First-principles data

[OFR2] TiPd2 (I4/mmm, #139): volume = 15.0 Å³ per atom
[HSE06+D3] C10H9N3 (P-1, #2), at a pressure of 2 GPa: volume = 8.8 Å³ per atom [experimental value: C10H9N3 (P-1) at ambient pressure: volume 10.40 Å³/atom (200 K, diffraction)]
[r2SCAN] ScTaC2 (Pmmn, #59), uniaxial strain ε = -3% along [100]: volume = 11.5 Å³ per atom
[OFR2] manganese disilicide (Fm-3m, #225): volume = 13.8 Å³ per atom